Calculated properties

Ruddlesden-Popper TiSr₂O₄, on the r2SCAN structure by G0W0@r2SCAN, plus r2SCAN's shift by spin-orbit coupling => calculated Eg 3.79 eV; vs experiment: band gap 3.52 eV (powder, 295 K, diffuse reflectance)
BaAg2SiSe4 (I-42m) by GW (G0W0@r2SCAN) => calculated Eg 1.51 eV; vs experiment: band gap 1.83 eV (tetragonal)
Ag2GeS3 (Cc) by GW (G0W0@r2SCAN) => calculated Eg 1.75 eV; vs experiment: Ag2GeS3 (Cmc21): band gap 1.98 eV (optical absorption edge)
NbI₃ (C2/c, no. 15) by HSE06 hybrid DFT => calculated Eg 1.10 eV
Sr₃SbO₆ (R3̄, no. 148) by HSE06 hybrid DFT => calculated Eg 0.26 eV
CuPS₃ (C2/m, no. 12) by HSE06 hybrid DFT => calculated Eg 0.42 eV; vs experiment: CuPS3 (P42/mnm): band gap 2.2 eV (298 K, UV-vis diffuse reflectance)
enargite-type Cu₃PSe₄ by GW (G0W0@r2SCAN) => calculated Eg 0.91 eV; vs experiment: band gap 1.35 eV (optical band gap)
Cd2OS (Cm) by GW (G0W0@r2SCAN) => calculated Eg 1.38 eV